Simulation summary

Task: estimate the r²SCAN result for a (001) slab of orthorhombic NdNiGe2 (Cmcm) (no spin).
Answer: surface energy 1.12 J/m2

Task: estimate the r²SCAN result for a (110) slab of cubic molybdenum (Im-3m).
Answer: surface energy 3.04 J/m2
In experiments on Mo (Im-3m), the mean surface energy is 3 J/m².

Task: estimate the r²SCAN result for a (211) slab of cubic Mg6SiO8 (Fm-3m).
Answer: surface energy 2.25 J/m2

Q: What does GGA-PBEsol give for a (110) slab of tetragonal Pd5Au2O8 (P4_12_12)?
A: The surface energy is 1.24 J/m2.